Computed values

Within DFT-r2SCAN, orthorhombic K3Au5In in Imma, No. 74 is found to have a volume per atom of 26.0 Å³ per atom. Experiment gives it a volume of 25.80 Å³/atom (293 K, diffraction). tetragonal Ga2SiTe in P-4m2, No. 115 was studied in DFT-r2SCAN, where its volume per atom equals 25.8 Å³ per atom. Within r²SCANh, monoclinic Zn15PdO16 in Cm, No. 8 is found to have a volume per atom of 11.9 Å³ per atom. tetragonal CaScBi in P4/nmm, No. 129 was studied in r²SCAN+rVV10, where its volume per atom equals 28.4 Å³ per atom.